In2WO6 (space group P42/mnm), -2% biaxial strain in the (001) plane by PBE => lattice constant a 4.779 Å, lattice constant c 9.790 Å, density 7.566 g/cm³, mean distance to the nearest neighbour 1.971 Å, shortest distance from W to its first shell of neighbours 1.923 Å, longest distance from W to its first shell of neighbours 1.935 Å
LaSc (space group #123), +2% (001) biaxial strain by PET-OMat-S (machine-learned potential) => lowest optical phonon at the zone centre (negative if imaginary) 150.5 cm⁻¹
IrO2 (space group P42/mnm) by CHGNet 0.3.0 (machine-learned potential) => volume 11.0 Å³ per atom; vs experiment: volume = 10.68 Å³/atom (diffraction)
Bi2Ge2Se2Te3 (space group #8) by TPSS (remark: doubtful: it includes the strain energy of another functional's geometry) => formation energy -0.19 eV per atom
Sr2RhO4 (space group I4/mmm) by PBEsol => density 6.040 g/cm³, mean distance to the nearest neighbour 2.101 Å, lattice constant a 3.870 Å, lattice constant c 12.56 Å, mean distance from the Rh site to its 6 nearest neighbours 1.969 Å; vs experiment: a = 3.85, c = 12.9 Å (K2MgF4 type)
ordered Sn0.5Ge0.5Se0.5Te0.5 (space group #25) by r2SCAN (remark: without LO-TO splitting) => highest zone-center phonon 179 cm⁻¹
AgBiPtRh (space group #216), in the unit cell of LiRhPtBi by RPBE => density of states within about 0.2 eV of the Fermi level 0.730 states/eV per atom, mean Fermi velocity 4.211 10⁵ m/s
Cu2O4SnZn (space group #164), under biaxial strain of +2.25% in the (0001) plane, other dimensions fixed by PBEsol => mean distance to the nearest neighbour 1.900 Å, shortest distance from O to its first shell of neighbours 1.769 Å, longest distance from O to its first shell of neighbours 1.885 Å